Task: estimate the SevenNet-0 (machine-learned potential) result for CrRh2Sn (space group I4/mmm).
Answer: volume per atom 15 Å3/atom

Q: What does r²SCAN give for Zn4PdPt2 (space group I4/mmm)?
A: The volume per atom is 15 Å3/atom.

Q: What does LDA give for Mg4GeSn (space group R-3m)?
A: The volume per atom is 23 Å3/atom.

Q: What does bond-order (force field) give for Cd5Se3Te2 (space group R3m) (-0.75% uniaxial strain along [0001])?
A: The volume per atom is 30 Å3/atom.

Q: What does r²SCAN give for GaAuAgMgCa (space group C2221)?
A: The volume per atom is 21 Å3/atom.

Task: estimate the r²SCAN0 result for BSi2As (space group I-42d) (at 4.5 GPa).
Answer: volume per atom 15 Å3/atom

Q: What does GFN1-xTB (tight binding) give for Sn2GeSi5 (space group Cmm2)?
A: The volume per atom is 24 Å3/atom.

Task: estimate the r²SCAN result for AlGa4As3Sb2 (space group R3m) (ε_biax = -1.2% in the (10-10) plane).
Answer: volume per atom 25 Å3/atom

Q: What does LDA give for Mg4Te3O (space group P-43m)?
A: The volume per atom is 25 Å3/atom.

Q: What does r²SCAN+D3(BJ) give for HfZrTiSSe5 (space group P1)?
A: The volume per atom is 24 Å3/atom.

Q: What does rigid-ion Morse (force field) give for SiGeO4 (space group Cc) (remark: doubtful)?
A: The volume per atom is 19 Å3/atom.

Task: estimate the TM result for AlCd2AgTe4 (space group I-42m) (ε_biax = +1.5% in the (001) plane).
Answer: volume per atom 32 Å3/atom

Task: estimate the PET-OMat-S (machine-learned potential) result for Co2Pt (space group Cmcm).
Answer: volume per atom 13 Å3/atom

Q: What does HSE06 give for ZnAu2Sc3 (space group P4/mmm)?
A: The volume per atom is 19 Å3/atom.

Q: What does PBEsol give for CuCo2Nb (space group Fm-3m)?
A: The volume per atom is 12 Å3/atom.

Q: What does r²SCAN-L give for Pd2Pt (space group Cmcm) (-4.5% [001] uniaxial strain)?
A: The volume per atom is 15 Å3/atom.

Task: estimate the PBEsol result for TlCaSbBr2Cl4 (space group C2) (-1.5% [001] uniaxial strain).
Answer: volume per atom 33 Å3/atom

Q: What does PBEsol give for B2 InPd (+1.5% [111] uniaxial strain)?
A: The volume per atom is 17 Å3/atom.

Task: estimate the r²SCAN+D3(BJ) result for Ca2Ba2IBr7 (space group Cm).
Answer: volume per atom 39 Å3/atom

Q: What does r²SCAN give for In2PTe (space group P4/mmm)?
A: The volume per atom is 26 Å3/atom.

In the lab, SnO2 (P42/mnm) shows a volume of 11.91 Å³/atom (diffraction).
Task: estimate the rigid-ion Morse (force field) result for SnO2 (space group Pbca) (remark: doubtful: this method may have relaxed the cell to another structure than the given one).
Answer: volume per atom 11 Å3/atom

Q: What does PBEsol give for HfTi3N2 (space group Imma)?
A: The volume per atom is 13 Å3/atom.

Task: estimate the r²SCAN result for SbRh3 (space group Pm-3m) (ε_biax = +1.2% in the (001) plane).
Answer: volume per atom 15 Å3/atom

As measured, unstrained InCuS2 (I-42d) has a volume of 21.22 Å³/atom (diffraction).
Task: estimate the LDA result for CuAu-type InCuS2 (ε_biax = +3% in the (100) plane).
Answer: volume per atom 21 Å3/atom